Calculated properties

DFT (PBE) run on ordered GeS0.5Te0.5 in P4/mmm, no. 123, at 1.5 GPa finished: unit-cell edge length a = 4.032 angstrom, unit-cell parameter c = 5.705 angstrom, volumetric mass density = 5.459 g cm⁻³, average nearest-neighbor distance = 2.851 angstrom, shortest center-to-vertex distance in the Te coordination polyhedron = 2.851 angstrom, maximum first-shell bond length around tellurium = 2.853 angstrom
r²SCAN+D3(BJ) run on face-centered cubic Sb finished: mean atomic volume = 27 Å^3/atom; vs experiment: volume 24.49 Å³/atom (diffraction)
DFT (PBEsol) run on ordered Ga0.8Al0.2As in I-4, no. 82 finished: conduction-band effective mass = 0.03 m₀
r²SCAN+D3(BJ) run on SnZrSSe3 in P3m1, no. 156, +1.2% biaxial strain in the (0001) plane finished: relative change in the (0001) interplanar spacing = -0.720 %
GW (G0W0@PBE) run on cubic BaZrO3 in Pm-3m, +1.6% uniaxial strain along [111] finished: computed VBM–CBM gap = 4.6 eV; vs experiment: unstrained BaZrO3 (cubic perovskite, Pm-3m): band gap 5.3 eV
DFT-LDA run on CdGe2Cl6 in P-3m1, no. 164 (remark: without LO-TO splitting) finished: highest-frequency Γ mode without LO–TO splitting = 271 cm-1
RPBE run on PtCo4Si10 in C2/m, no. 12 finished: electronic density of states near the Fermi level (within about 0.4 eV) = 0.306 states/eV per atom
DFT (PBE) run on La3Mg in Pm-3m, no. 221 (remark: doubtful) finished: average Fermi velocity = 3.498 10⁵ m/s